Calculated properties

formula; symmetry; system; method; computed band gap [eV]; measured
Pb5Sn5S6Te4; Cm; -1.2% biaxial strain in the (100) plane; PBEsol; 0.00; -
ordered Hf₀.₅Ti₀.₅O₂; #115; constrained to the HfZrO₄ lattice; PBE0; 4.25; Hf0.5Ti0.5O2 (orthorhombic, Pbcn): optical gap 3.42 eV (film, as deposited, indirect allowed transition, XPS Hf:Ti 0.48:0.52, optical absorption)
ordered Cd₀.₅Mg₀.₅Se; #156; -; HSE06@PBE; 2.23; -
Sr₂NCl; #166; (0001) biaxial strain, ε = -3%; HSE06@PBE; 3.07; -
MgZnAsF; #156; pressure: 6 GPa; HSE06@PBE; 1.45; -
4H-SiC; #186; (0001) biaxial strain, ε = -3.6%; PBE; 1.88; unstrained SiC (4H, P63mc): band gap 3.1 eV (298 K)
Na₃CaYSe₄; #215; -; r²SCAN; 3.09; -
Ti4Si3Ge; Fmmm; +2.4% uniaxial strain along [001], other dimensions held; LAK; 0.00; -
NbNiCuAl; P4mm; -; WC; 0.00; -
BaCaMgTeO₆; #216; constrained to the BaSrMgTeO₆ lattice; HSE06@PBE; 3.99; -
Li₇TaO₆; #146; -; HSE06@PBE; 6.49; -
orthorhombic KNbO₃; -; -; GW (G0W0 from PBE); 3.18; -
NaNbO₃; #161; -; HSE06@PBE; 4.57; NaNbO3 (Pbcm): band gap 3.4 eV (photoconductivity)
BeFeNi2; P4/mmm; +1.5% biaxial strain in the (001) plane; PBEsol; 0.00; -
hcp Li; -; -; RPBE; 0.00; Li (bcc, Im-3m): band gap 0 eV (a metal, no gap)
KNbS₂; #194; -; PBE0@PBE; 1.92; -
Cd₅ZnS₃Se₃; #156; (0001) biaxial strain, ε = -0.5%; HSE06@PBE; 1.47; -
MoSSe; #164; -; LDA; 0.49; MoSSe (Janus 1H monolayer, P3m1): optical gap 1.75 eV (monolayer, 77 K, photoluminescence)
MoCr₃O₈; #10; -; revPBE; 0.00; -
Sr₃LaTaAl₃O₁₂; #38; -; PW91; 0.00; -
Si2CN; R-3m; -; PBEsol; 0.00; -
ZnO; P63mc; -; HSE06@PBE; 2.36; ZnO (hexagonal): band gap 3.3 eV (4 K, direct)
NbMo₃N₄; #187; under biaxial strain of +2% in the (10-10) plane, other dimensions fixed; r²SCAN; 0.00; -
GeSi₂O₆; #5; uniaxial strain ε = +1% along [001]; LDA; 4.36; -